Formula & Symmetry & System & Method & Remark & Theoretical energy band gap [eV] & observed \\
\hline
HfO2 & P42/nmc & at 7.5 GPa & GW (G0W0 from PBE) & - & 6.3 & HfO2 (phase not stated) at ambient pressure: band gap = 5.8 eV (approximate value) \\
Ge7Si & P3m1, No. 156 & - & GFN1-xTB (tight binding) & doubtful: the gap is so narrow that the bands may be crossed or inverted & 0.1 & - \\
Ga2In4P3As3 & Cm, No. 8 & - & HSE06+D3(BJ) & - & 1.0 & - \\
SnHfS4 & P2_1/m, No. 11 & - & GW (G0W0 from PBE) & - & 0.6 & - \\
zinc blende indium arsenide & - & at 4 gigapascals & PBEsol0 & - & 0.9 & InAs (F-43m) at ambient pressure: band gap = 0.35 eV (298 K) \\
rock-salt CaS & Fm-3m & - & LAK & - & 3.1 & band gap = 4.52 eV (cubic, single crystal, indirect, optical absorption) \\
GaAl2P3 & P3m1 & -2.4% biaxial strain in the (0001) plane, other dimensions held & GW (G0W0 from PBE) & - & 2.0 & - \\
CaC2-type barium peroxide & - & - & GW (G0W0 from PBEsol) & - & 4.0 & - \\
ReNbS2Se2 & P-6m2, No. 187 & -1.5% biaxial strain parallel to (0001) & optB88-vdW & - & 0.0 & - \\
Au3RbPI & P3m1, No. 156 & +3% shear deformation between [11-20] and [0001] & HSE06 & - & 0.6 & - \\
Ta2LuLaO8 & P2, No. 3 & same cell size and shape as YLuTa2O8 & HSE06 & - & 5.6 & - \\
Cd2ReDy4Li & R-3m, No. 166 & - & PBEsol & - & 0.0 & - \\
β-nickel monoaluminide & - & +3.6% uniaxial strain parallel to [001] & r2SCAN & - & 0.0 & unstrained NiAl (CsCl structure, Pm-3m): band gap = 0 eV (metallic, no gap) \\
ZnCd2SSe2 & Cm, No. 8 & -1% biaxial strain parallel to (100) & revTPSS & - & 1.0 & - \\
Co3Rh3MoTi & P4mm, No. 99 & +1.6% biaxial strain parallel to (001) & LDA & - & 0.0 & - \\
HZO & P2_1, No. 4 & - & GLLB-SC & - & 6.7 & - \\
Al2Mg3N4 & C2/c, No. 15 & +1% biaxial strain parallel to (100) & PBE & - & 2.6 & - \\
Nb3TaC4 & Pmmm, No. 47 & +3% uniaxial strain parallel to [001] & PBEsol & - & 0.0 & - \\
α-cesium lead bromide & - & +1.5% biaxial strain parallel to (001) & LDA & - & 1.2 & - \\
Sn2PbMg2S5 & I4/mmm, No. 139 & +1% biaxial strain parallel to (001) & PBE & doubtful: the gap is so narrow that the bands may be crossed or inverted & 0.1 & - \\
ZnCd2MgS4 & P3m1, No. 156 & +1.5% equibiaxial strain in (0001), other strain components zero & PBEsol+D3(BJ) & - & 1.5 & - \\
LuNbSe4 & P-6m2 & +1% biaxial strain in the (0001) plane, other dimensions held & PBE & - & 0.0 & - \\
fluorite-type strontium chloride & - & +1.5% shear deformation between [110] and [001] & HSE06@PBE & - & 6.5 & unstrained SrCl2 (Fm-3m): band gap = 7.5 eV (Cl K and L2) \\
w-BN & P63mc & - & vdW-DF-cx & - & 5.2 & BN (hexagonal, P63/mmc): band gap = 6.0 eV (direct) \\